According to PBE+D3(BJ), Nb<sub>4</sub>SSe<sub>7</sub> [P3m1, trigonal] ((0001) biaxial strain, ε = -1%) has a unit cell dimension a of 3.369 Å, a cell length c of 24.44 Å, a crystallographic density D<sub>x</sub> of 6.612 g cm⁻³, an average nearest-neighbour interatomic distance of 2.562 Å, a d<sub>min</sub>(Nb–first shell) of 2.461 Å and a maximum first-shell bond length around niobium of 2.593 Å.
According to PBEsol, NbPtNi<sub>2</sub>Si<sub>4</sub> [Pm, monoclinic] has a V/N of 14 Å³/atom.
According to HSE06@PBE, LiCaAlF<sub>6</sub> (LiCAF) ((0001) biaxial strain, ε = +1.5%) has a computed energy band gap of 10.0 eV. As measured, unstrained LiCaAlF6 (P-31c) has an optical gap of 11.07 eV (VUV absorption edge at 112 nm).
According to PBE, Cu7In3 [C2] (-1% uniaxial strain along [010]) has a maximum first-shell bond length around indium of 2.977 Å.
At the PBE level, Ge3N2O3 [Cmc21] (remark: doubtful) shows a harmonic average of the effective mass of holes over crystal directions of 0.801 m_e.
According to PBEsol, Ag5NiSn2 [Pmm2] (-1% uniaxial strain along [100]) has an electronic density of states near the Fermi level (within about 0.2 eV) of 0.324 states/eV per atom.
At the PBEsol level, ZrGe<sub>3</sub>O<sub>8</sub> [Pmmm, orthorhombic] shows a crystallographic density D<sub>x</sub> of 5.837 g cm⁻³, an average nearest-neighbour interatomic distance of 1.914 Å, a unit cell dimension a of 2.973 Å, a b-axis lattice constant of 6.436 Å, a cell length c of 6.498 Å and a mean distance between the germanium site and the 6 closest atoms of 1.931 Å.
At the MACE-MPA-0 (machine-learned potential) level, MgZnSSe [P3m1, trigonal] ((0001) biaxial strain, ε = +1.2%) shows a V/N of 24 Å³/atom.